rhombohedral CdPbO₃ [R-3, no. 148] by SevenNet-0 (machine-learned potential) → volume 14.7 Å^3/atom
MgScCu2 [Immm] by PBEsol → volume 15.7 Å^3/atom
rhombohedral Ga₅N₂As₃ [R3m, no. 160], under 12 GPa by MACE-MPA-0 (machine-learned potential) → volume 16.4 Å^3/atom
rhombohedral Ti₂W₃ [R-3m, no. 166] by r²SCAN → volume 15.9 Å^3/atom
VFeSb [F-43m], +1% uniaxial strain along [001] by PBEsol → volume 15.7 Å^3/atom
hexagonal Mo₄Ni₃ [P6/mmm, no. 191] by vdW-DF3-opt1 → volume 13.2 Å^3/atom
orthorhombic SiSeS [I2₁2₁2₁, no. 24] by r²SCAN → volume 24.4 Å^3/atom
CdI2-type hafnium disulphide by rVV10 → volume 22.7 Å^3/atom
triclinic SrCuAgGeS₃Se [P1, no. 1] by HISS (remark: doubtful: this method may have relaxed the cell to another structure than the given one) → volume 22.3 Å^3/atom
Rb2Ra2S2O [Cm] by HSE06 → volume 38.9 Å^3/atom
β-molybdenum monoboride [Cmcm, no. 63], +1.6% biaxial strain parallel to (001) by MACE-MPA-0 (machine-learned potential) → volume 10.6 Å^3/atom; vs measured: unstrained MoB (I41/amd): volume = 10.23 Å³/atom (diffraction)
cubic YPdAu₄ [F-43m, no. 216] by PET-MAD-S 1.6 (machine-learned potential) → volume 19.1 Å^3/atom